Calculated properties

Crystal & Space group & Case & Functional & Remark & Result & experiment \\
\hline
CsLiZrF6 & P312 & - & r2SCAN meta-GGA & - & unit cell dimension a 5.451 Å; c lattice constant 6.517 Å; ρ_calc 3.417 g/cm^3; average nearest-neighbor distance 2.130 Å & - \\
Mg₃Cd₂O₅ & R-3m, no. 166 & - & r2SCAN meta-GGA & - & ρ_calc 5.802 g/cm^3; average nearest-neighbor distance 2.170 Å; unit cell dimension a 3.102 Å; c lattice constant 38.91 Å; mean Cd-site bond distance (CN = 6) 2.338 Å & - \\
cristobalite-type AlPO₄ & I-4, no. 82 & +2.25% uniaxial strain parallel to [100] & N12-SX & - & volume per atom 17.2 Å³ per atom & unstrained AlPO4 (P3121): volume = 12.86 Å³/atom (diffraction) \\
V₂In & I4/mmm, no. 139 & under biaxial strain of -3% in the (001) plane, other dimensions fixed & PET-MAD-S 1.6 (machine-learned potential) & without LO-TO splitting & highest-frequency Γ mode without LO–TO splitting 371 cm^-1 & - \\